Calculations on Pt3TeSSe4 [Cm] with PBE+D3(BJ) yield a mean distance from S to its 3 nearest neighbours of 2.441 Å and a mean distance from Te to its 3 nearest neighbours of 2.639 Å.
Calculations on a (001) film of MoGe2 (about 12 Å thick, with As for the outermost Ge) with r2SCAN yield a density of states within about 0.2 eV of the Fermi level of 0.755 states/eV per atom.
Calculations on Zn₂Ge₂As₃P [No. 5] with PBE yield a calculated band gap of 0.24 eV.
Calculations on the (010) facet of Li₂GaAlO₄ [No. 12] (film thickness 5.8 Å) with HSE06@PBE yield a calculated band gap of 4.78 eV.
Calculations on Ti substituting for Hf (site 1 of 3) in Hf3SSe5 [P3m1] (1 in 12) with HSEsol yield a calculated widest gap near the Fermi level of 0.744 eV and a calculated gap between filled and empty levels of 0.744 eV.
Calculations on the (11-20) facet of Mg₃SSeTe [No. 156] (film thickness 4.3 Å) with PBE yield an electron affinity of 3.16 eV.
With LDA, we obtain for C substituting for N in rock-salt ZrN [Fm-3m] (1 in 16) a density of states within about 0.4 eV of the Fermi level of 0.309 states/eV per atom.
With r2SCAN+rVV10, we obtain for ordered In₀.₅Al₀.₅N [No. 156] a calculated widest gap near the Fermi level of 0.576 eV and a calculated gap between filled and empty levels of 0.576 eV. Measurements on In0.5Al0.5N (alloy, wurtzite, P63mc) find an optical gap of 2.56 eV (film, sputtered on sapphire, degenerate n-type 10^20-10^21 cm-3, Burstein-Moss shifted).
Calculations on the (11-20) facet of O3-type NaCoO₂ (film thickness 5.8 Å) with PBE+U (remark: doubtful: it includes the strain energy of another functional's geometry) yield a surface energy of 1.87 J/m².
With LDA, we obtain for FeCo₂NiB₂ [No. 8] a net moment of 0.70 μB per atom.
Calculations on RuIrBr₆ [No. 162] with r2SCAN+D3(BJ) yield a lattice constant a of 6.508 Å and a lattice constant c of 5.860 Å.
Calculations on the (110) facet of α-Ta (film thickness 21.1 Å) with PBE yield a mean distance to the nearest neighbour of 2.838 Å, a distance between the film's outermost nuclei of 18.58 Å and a shortest distance between two atoms of 2.791 Å.
With PET-OMat-S (machine-learned potential), we obtain for YRe₂SiC [No. 63] an energy of formation of -0.48 eV per atom.
Calculations on a 2D sheet of Cu₂SO₄ [No. 70] (3-layer) with vdW-DF2 yield a mean electron mass of 0.64 electron masses.
With r2SCAN+D3(BJ), we obtain for TaMo₂ReS₈ [No. 25] a density of states within about 0.4 eV of the Fermi level of 0.355 states/eV per atom.
Calculations on a sheet of NbWS2Se2 [Cm] (4 layers) with LDA yield a density of states within about 0.2 eV of the Fermi level of 0.541 states/eV per atom.
With optB88-vdW, we obtain for TaS₂ [No. 166] a density of states at the Fermi level of 0.497 states/eV per atom and a mean Fermi velocity of 5.924 10⁵ m/s.
Calculations on Bi substituting for Sn in SnGeTe2 [Pmn21] (25% Bi) with rVV10 yield a lattice constant a of 4.365 Å, a lattice constant b of 12.31 Å, a lattice constant c of 4.715 Å, a mean distance from the doped site to its 3 nearest neighbours of 3.086 Å and a change in volume per atom of -0.898 %.
With PBE, we obtain for Al2Cu [P2/m] a density of states within about 0.4 eV of the Fermi level of 0.313 states/eV per atom.
Calculations on Sn₂CGe [No. 160] with PBE yield a density of states within about 0.2 eV of the Fermi level of 0.187 states/eV per atom and a mean Fermi velocity of 4.450 10⁵ m/s.
Calculations on Ga incorporated on the Ge sublattice in TiVSiGe [No. 6] (ε_biaxial = -0.8%, strain plane (010) in the ordered-cell basis, doping level 1/6) with PBEsol yield a substitution energy of 0.02 eV.
With PBE, we obtain for a neutral As vacancy in AlAs [Imm2] (under -1.6% of biaxial strain in the (110) plane, 32-atom cell, Al-rich) (remark: doubtful: it includes the strain energy of another functional's geometry) a defect formation energy of 2.63 eV.
With PBEsol+D3, we obtain for P incorporated on the S sublattice in β-GaS [No. 194] (1-in-16 replacement) (remark: doubtful: the moment doesn't fit the electron count, so bands are partly filled on this k-mesh) a net spin moment of the cell of 0.556 μB and a largest spin moment on one atom of 0.055 μB.
With PBEsol, we obtain for a neutral Ge vacancy (site 4 of 5) in Ge5Si7 [P3m1] (36-atom cell) a mean outward shift of the defect site's first shell of neighbours of -0.439 Å and a largest shift of a host atom of 0.667 Å.
With r2SCAN, we obtain for ordered Zr₀.₅Ti₀.₅C [No. 166] a density of states within about 0.2 eV of the Fermi level of 0.134 states/eV per atom.
Calculations on Zr incorporated on the Sn sublattice (site 1 of 2) in a sheet of Sn₃Se₂S₄ (1-in-12 replacement) with r2SCAN yield an ionization potential of 6.84 eV.
With r2SCAN+rVV10, we obtain for a neutral Sn vacancy defect (site 2 of 2) in ordered Sn₀.₂₅Ge₀.₇₅ [No. 156] (32-atom cell, Ge-rich growth conditions) (remark: doubtful: it includes the strain energy of another functional's geometry) a defect formation energy of 0.80 eV.
Calculations on the (100) facet of Ga₂Al₃P₂As₃ [No. 44] (film thickness 5.9 Å) with PBE+D3 (remark: doubtful: it includes the strain energy of another functional's geometry) yield a surface energy of 0.99 J/m².
Calculations on the (110) facet of SrPd₂BiP [No. 107] (film thickness 6.6 Å) with r2SCAN yield a mean distance to the nearest neighbour of 2.576 Å, a distance between the film's outermost nuclei of 5.695 Å and a shortest distance between two atoms of 2.267 Å.
With r2SCAN, we obtain for Sb incorporated on the Te sublattice (site 3 of 7) in ordered MoSe₀.₂₅Te₁.₇₅ [No. 156] (1-in-21 replacement) (remark: doubtful: it includes the strain energy of another functional's geometry) a substitution energy of 1.24 eV.
Calculations on the (11-20) facet of ordered Cs₀.₂₅K₀.₇₅Cl [No. 166] (film thickness 9.2 Å) with PBE yield a mean distance to the nearest neighbour of 3.120 Å, a distance between the film's outermost nuclei of 7.462 Å and a shortest distance between two atoms of 3.056 Å.
Calculations on MgCu2-type SrAl₂ with PBEsol yield a lattice constant a of 8.203 Å. In experiments on SrAl2 (Fd-3m), a = 8.325 Å.